As measured, KMgSb (P4/nmm) has a volume of 31.65 Å³/atom (diffraction). At the LDA level, KMgSb (P4/nmm) shows an average volume per atom of 29.6 Å³/atom.
At the LDA level, Rb2PoCl6 (I4/m) shows an average volume per atom of 28.0 Å³/atom.
At the r²SCAN level, the Ti-Ta-Rh compound Ti₄TaRh₃ (P4/mmm, #123) shows an average volume per atom of 15.4 Å³/atom.
At the r2SCAN+D3(BJ) level, AgCsSiC (Ama2, #40) (remark: doubtful: it relaxed to a cell whose proportions differ from the given one's by over 8%) shows an average volume per atom of 34.8 Å³/atom.
At the optB88-vdW level, Y6SnGeC2 (Fm-3m) shows an average volume per atom of 22.9 Å³/atom.
At the MACE-MPA-0 (machine-learned potential) level, Ca2O2Cl3 (C2/m) (-3% uniaxial strain along [100]) (remark: doubtful: it relaxed to a cell whose proportions differ from the given one's by over 8%) shows an average volume per atom of 22.3 Å³/atom.
In experiments on AlAs (F-43m), the volume is 22.67 Å³/atom (diffraction). According to PET-OMat-S (machine-learned potential), the aluminum arsenide AlAs (P4₂/mnm, #136) has an average volume per atom of 24.7 Å³/atom.
At the rMS-RPBEl level, LiLuC2O6 (R-3) (+2.4% uniaxial strain along [0001]) shows an average volume per atom of 11.4 Å³/atom.
At the GFN1-xTB (tight binding) level, ordered Ge₀.₁₂₅Si₀.₈₇₅ (Cm, #8) (under biaxial strain of -0.8% in the (001) plane) shows an average volume per atom of 22.1 Å³/atom.
According to HSE, the scandium copper gold carbide Sc₂CuAuC (P4/mmm, #123) (at 4 GPa) has an average volume per atom of 15.4 Å³/atom.
According to PBEsol+SOC, In2GaAlP4 (P3m1) (at 8 GPa) has an average volume per atom of 20.8 Å³/atom.
According to SevenNet-l3i5 (machine-learned potential), Zn₃HgSeTe₃ (Pmm2, #25) has an average volume per atom of 29.6 Å³/atom.
At the r2SCAN+D3(BJ) level, PdPt2TeS4Se (P1) shows an average volume per atom of 19.6 Å³/atom.
According to PET-OMat-S (machine-learned potential), the W-Rh compound W₃Rh₅ (Amm2, #38) (at 6 GPa) has an average volume per atom of 14.4 Å³/atom.
At the GGA-PBEsol level, the calcium thallium iodide CaTl₂I₄ (C2/m, #12) (at 1 GPa) shows an average volume per atom of 36.9 Å³/atom.
At the HSE level, Ba2IrZnO6 (Fm-3m) (remark: not the ground state) shows an average volume per atom of 13.2 Å³/atom.